First-principles data

Crystal	Space group	System	observed	Functional	Result
Na2GeCl4	Cmmm	-	-	TM	ΔE_f -1.47 eV/atom
tetragonal IrIn6	P4/mmm	-3% biaxial strain in the (001) plane	-	HSE	D(E) averaged from about 0.2 eV below to about 0.2 eV above E_F 0.419 states/eV per atom; average in-plane stress (tensile positive) -3.259 GPa
rhombohedral vanadium ditelluride	R3m	on the lattice of TaTe2	-	r2SCAN+rVV10	frequency of the lowest Γ-point optical mode (negative values denote imaginary frequencies) 88.57 cm⁻¹
B2 NiAl	Pm-3m	+4.5% shear strain between [110] and [001]	-	CHGNet 0.3.0 (machine-learned potential)	E_strained − E_unstrained 4.063 meV/atom; shearing stress (τ) 2.595 GPa
AgIr7	P4/mmm	-	-	HSE12	calculated electronic band gap 0.00 eV
trigonal Sr3CaTa2O9	P-3m1	-	-	OFR2	ΔE_f -3.10 eV/atom
monoclinic TiY3N4	Pm	-	-	r²SCAN	frequency of the lowest Γ-point optical mode (negative values denote imaginary frequencies) 91.90 cm⁻¹
Al8Si	I4/mmm	-	-	DFT-LDA	D(E) averaged from about 0.2 eV below to about 0.2 eV above E_F 0.406 states/eV per atom
CaCdZnS3	Cm	-	-	GGA-PBEsol	ΔE_f -1.09 eV/atom
Ga2S2Te	I41md	-1.5% uniaxial strain along [100]	-	HSE	calculated electronic band gap 3.02 eV
orthorhombic ReOs	Pmma	-	-	HSE	D(E) averaged from about 0.4 eV below to about 0.4 eV above E_F 0.523 states/eV per atom
ZnCd4SSe4	Imm2	-	-	rev-vdW-DF2+U	calculated minimum direct band gap 0.545 eV
trigonal SrBePH	P3m1	-	-	GGA-PBEsol	mean atomic volume 14.7 Å³ per atom
orthorhombic Ti8Pb3Ge	Imm2	-	-	GGA-PBEsol	mean atomic volume 17.7 Å³ per atom
trigonal RbNaPtF6	P312	-	-	GGA-PBEsol	ΔE_f -2.12 eV/atom
beta-lead dioxide	P4_2/mnm	-	volume = 13.87 Å³/atom (diffraction)	r2SCAN+SOC	mean atomic volume 14.3 Å³ per atom